Calculated properties

1. Zn<sub>2</sub>SiO<sub>5</sub> [Imm2], point defect Ga<sub>Si</sub>, 1 out of 4: r2SCAN (remark: doubtful) substitution energy 5.25 eV
2. LaCoGeN [P4/nmm], point defect Va<sub>Co</sub><sup>0</sup>, 32 atoms per supercell: HSEsol density of states within about 0.4 eV of the Fermi energy 0.329 states/eV per atom
3. Ba<sub>4</sub>Sr<sub>4</sub>SiGe<sub>3</sub> [P-43m]: r2SCAN-L (remark: doubtful: it includes the strain energy of another functional's geometry) formation energy -0.53 eV atom⁻¹
4. β-Y<sub>2</sub>Si<sub>2</sub>O<sub>7</sub> [C2/m], vanadium dopant on a silicon site, 1 out of 6: PBEsol+U net magnetic moment of the simulation cell (spin only) 0.999 μB, largest local magnetic moment (spin contribution) 0.969 μB
5. Sr<sub>2</sub>V<sub>2</sub>O<sub>7</sub> [C2/m]: CHGNet 0.3.0 (machine-learned potential) volume 17.3 Å³ per atom; vs measured: Sr2V2O7 (P41): volume = 14.50 Å³/atom (diffraction)
6. CaMgIn [Pnma]: r2SCAN density of states within about 0.4 eV of the Fermi energy 0.567 states/eV per atom
7. TaMo<sub>3</sub>Se<sub>7</sub>Te [P3m1], point defect Se<sub>Mo</sub><sup>0</sup> (site 2 of 3), pure-element reservoirs, 36-atom supercell: HSE06 (remark: doubtful: it includes the strain energy of another functional's geometry) formation enthalpy 5.10 eV
8. La<sub>3</sub>In<sub>3</sub>Ga [P-1], point defect In<sub>Ga</sub><sup>0</sup>, 28 atoms per supercell: PBEsol density of states within about 0.4 eV of the Fermi energy 0.911 states/eV per atom
9. ZrNi<sub>2</sub>Cu [I4/mmm], (100)-oriented surface, 5.7 Å thin film: LDA density of states within about 0.2 eV of the Fermi energy 0.967 states/eV per atom
10. Hf<sub>2</sub>VAuC [P4/mmm], point defect Va<sub>V</sub><sup>0</sup>, pure-element reservoirs, 30-atom supercell: r2SCAN formation enthalpy 2.91 eV
11. Cs<sub>3</sub>F<sub>2</sub>Cl [P-3m1]: SevenNet-l3i5 (machine-learned potential) volume 33.5 Å³ per atom
12. ordered GaP<sub>0.75</sub>Sb<sub>0.25</sub> [P1], point defect Te<sub>Sb</sub>, 1 out of 4: r2SCAN substitution energy 0.59 eV
13. Mg<sub>6</sub>S<sub>5</sub>Se [C2/m]: SevenNet-0+D3(BJ) (machine-learned potential) formation energy -1.53 eV atom⁻¹
14. BaZnAl<sub>3</sub>, (100) surface slab, thickness ≈ 13 Å: HISS vacuum work function 3.60 eV
15. Mg<sub>15</sub>Si [P-6m2], point defect Va<sub>Mg</sub><sup>0</sup> (site 5 of 5), 48-atom simulation cell, Si-rich chemical potentials: r2SCAN formation enthalpy 0.80 eV
16. Ca<sub>2</sub>IrRh<sub>3</sub> [R-3m], point defect Va<sub>Ir</sub><sup>0</sup>, 24 atoms per supercell: r2SCAN-L (remark: doubtful: the average over energy may be far from the value at the Fermi level itself, and can even change the other way) density of states within about 0.4 eV of the Fermi energy 0.970 states/eV per atom
17. Ti<sub>6</sub>InBi [Amm2], point defect In<sub>Ti</sub><sup>0</sup> (site 4 of 4), pure-element reservoirs, 32-atom supercell: PBEsol formation enthalpy 0.29 eV
18. Mg<sub>2</sub>La<sub>3</sub>Au<sub>3</sub>Sn [Amm2]: MACE-MPA-0 (machine-learned potential) lowest zone-center optical phonon frequency (negative if imaginary) 50.59 cm^-1
19. Ba<sub>2</sub>Au<sub>3</sub>InGa<sub>4</sub> [P-4m2], point defect Va<sub>Au</sub><sup>0</sup> (5-fold site), pure-element reservoirs, 30-atom supercell: PET-OMat-S (machine-learned potential) formation enthalpy 1.70 eV
20. Sc<sub>2</sub>PdCu [Fm-3m], point defect Pd<sub>Sc</sub><sup>0</sup>, 32 atoms per supercell: rVV10+U density of states within about 0.4 eV of the Fermi energy 0.773 states/eV per atom
21. Zr<sub>7</sub>TiCo<sub>2</sub>Ag<sub>6</sub> [I4mm]: EAM (force field) transverse sound velocity v<sub>t</sub> of the polycrystalline aggregate 2.052 km/s, Debye temperature Θ<sub>D</sub> from the average sound velocity 258.3 K
22. NpSe<sub>3</sub> [P2<sub>1</sub>/m], 2D sheet, 1L: HSEsol largest local magnetic moment (spin contribution) 3.093 μB
23. Ti<sub>2</sub>RuAu [P4/mmm], point defect Zr<sub>Ti</sub>, 1 out of 16: rev-vdW-DF2 (remark: doubtful: it includes the strain energy of another functional's geometry) substitution energy 0.08 eV
24. Sr<sub>3</sub>Pd<sub>8</sub>Au [C2/m], point defect Va<sub>Sr</sub><sup>0</sup> (20-fold site), pure-element reservoirs, 36-atom supercell: HSE06 (remark: doubtful: it includes the strain energy of another functional's geometry) formation enthalpy 4.47 eV
25. Ag<sub>2</sub>BiO<sub>3</sub> [Pnn2]: HISS (remark: doubtful) computed max. energy gap near E<sub>F</sub> 1.963 eV; vs measured: band gap = 1.25 eV (orthorhombic Pnn2, ceramic, spectroscopic ellipsometry)
26. TaW<sub>3</sub>N<sub>4</sub> [P-6m2]: PBEsol compression modulus 393 GPa
27. Hf2Zr4CN5 [Pmmm], As substituting for N (site 1 of 3), 1 in 20: r2SCAN+D3(BJ) density of states within about 0.4 eV of the Fermi energy 0.302 states/eV per atom
28. CsRbK4O2Cl2 [P4/m]: r2SCAN compression modulus 21 GPa
29. AuAlS2 [P2/c], (110) surface, 12.6 Å film: r2SCAN+D4 surface energy σ 0.81 J m⁻²
30. K<sub>2</sub>CdSnS<sub>4</sub> [I-4], (100)-oriented surface, 18.1 Å thin film: r2SCAN computed E<sub>g</sub> 2.29 eV; vs measured: bulk K2CdSnS4 (monoclinic): band gap = 2.2 eV
31. Nb6C3N [R3]: r2SCAN cell parameter a 5.428 Å, lattice constant c 15.12 Å
32. Ta2Co2AlSb [I-42d], (110) surface, 6.1 Å film: PBEsol surface energy σ 2.54 J m⁻²